{"compound": "ScSb3SeTe5", "space_group": "No. 8", "method": "LDA", "calculated smallest direct gap [eV]": 0.419}
{"compound": "BaCaF2Cl2", "space_group": "No. 166", "system": "at a pressure of 4 GPa", "method": "PBE", "lattice constant a [Å]": 4.078, "lattice constant c [Å]": 27.74, "density [g/cm³]": 3.570, "mean distance to the nearest neighbour [Å]": 2.680, "shortest distance from Ca to its first shell of neighbours [Å]": 2.465, "longest distance from Ca to its first shell of neighbours [Å]": 2.465}
{"compound": "Mo", "method": "r2SCAN", "density of states within about 0.2 eV of the Fermi level [states/eV per atom]": 0.568, "mean Fermi velocity [10⁵ m/s]": 8.215}
{"compound": "ZrGeO4", "space_group": "P-4m2", "method": "HSE06@PBE", "calculated smallest direct gap [eV]": 2.536}
{"compound": "ZrN", "space_group": "P63/mmc", "system": "-1% biaxial strain in the (0001) plane", "method": "CHGNet 0.3.0 (machine-learned potential)", "volume [Å³/atom]": 12, "measured": "unstrained ZrN (Fm-3m): volume 11.99 Å³/atom (diffraction)"}
{"compound": "KBiHf2O6", "space_group": "No. 121", "method": "PBEsol", "hole mass (harmonic mean over directions) [m_e]": 1.496}
{"compound": "ordered Ga0.75Al0.25N", "space_group": "No. 156", "system": "+3% equibiaxial strain in (0001), other strain components zero", "method": "PBE+D3(BJ)", "calculated smallest direct gap [eV]": 1.977, "measured": "Ga0.75Al0.25N (alloy, P63mc): band gap 3.95 eV (film, 106 nm, 300 K, spectroscopic ellipsometry)"}
{"compound": "Cu", "system": "uniaxial strain ∥ [111]: +2.4%, transverse dimensions constant", "method": "PBEsol", "remark": "doubtful", "uniaxial stress, positive in tension [GPa]": 6.282}